First-principles data

* PbSe2 (#140), ε_biax = -0.75% in the (001) plane: r²SCAN strain energy 0.978 meV/atom, mean biaxial stress (tension positive) -0.762 GPa
* SnTiS2Se2 (#1): rVV10 (remark: doubtful: it relaxed to a cell whose proportions differ from the given one's by over 8%) mean atomic volume 24 Å^3/atom
* GaS (#160): r2SCAN+rVV10 (remark: doubtful: it includes the strain energy of another functional's geometry) enthalpy of formation -0.8 eV per atom; vs measured: GaS (P63/mmc): formation enthalpy -210 kJ/mol (298 K)
* D022 Al3Ta (#139), ε_biax = -1% in the (001) plane: HISS+SOC (remark: without LO-TO splitting) highest-frequency Γ mode without LO–TO splitting 388 cm-1
* MoTiS3Te (#156): HSE magnetization M 0.0 Bohr magnetons per atom
* ZnLuAsO (#129): GGA-PBEsol effective mass of electrons 0.26 m_0
* Ti2Ir2Rh3Pt (Fmmm): HSEsol mean atomic volume 14 Å^3/atom
* AuCs5Br4 (#139): PET-OMat-S (machine-learned potential) bulk modulus 10 GPa